| Crystal | Space group | Case | Functional | Result | experiment |
|---|---|---|---|---|---|
| MgHg2S3 | P3m1 | (11-20) surface, 8.2 Å film | HSE06@PBE | electron affinity 4.29 eV | - |
| hexagonal bismuth telluride chloride | P63mc | - | PBE+D3(BJ) | mean electron mass 0.20 m_e | BiTeCl (P63mc): electron mass 0.191 m_e (doped, in the basal plane, Shubnikov-de Haas oscillations) |